Calculated properties

According to r2SCAN+rVV10, BC35N2 [Cm, No. 8] has a cell volume per atom of 9 A^3/atom.
At the r2SCAN meta-GGA level, Fe24PoS47 [Pm, No. 6] shows a cell volume per atom of 14 A^3/atom.
According to r2SCAN meta-GGA, AgAl17O32Zn6 [P-4m2, No. 115] has a cell volume per atom of 10 A^3/atom.
According to r2SCAN+rVV10, InMg7MoSb16Sn7 [P1, No. 1] has a cell volume per atom of 34 A^3/atom.
At the r2SCAN+rVV10 level, F2N8Y5Zr4 [R-3m, No. 166] shows a cell volume per atom of 13 A^3/atom.
At the r2SCAN meta-GGA level, ordered Sn0.75Ge1.25S3 [P21, No. 4] shows a cell volume per atom of 27 A^3/atom.
At the r2SCAN+rVV10 level, Cl3P [Pnma, No. 62] shows a cell volume per atom of 27 A^3/atom.
At the r2SCAN meta-GGA level, C3Ta2W [P63/mmc, No. 194] shows a cell volume per atom of 11 A^3/atom.
According to r2SCAN meta-GGA, CsHf12N15 [P-62m, No. 189] has a cell volume per atom of 15 A^3/atom.
According to r2SCANh, Ag16Cd7Ge8PdS32 [P1, No. 1] has a cell volume per atom of 23 A^3/atom.
At the r2SCAN meta-GGA level, C5Hf3Ta2 [R-3m, No. 166] shows a cell volume per atom of 12 A^3/atom.
According to r2SCAN0, M-NdO4Ta has a cell volume per atom of 13 A^3/atom. In experiments on it, the volume is 13.06 Å³/atom (diffraction).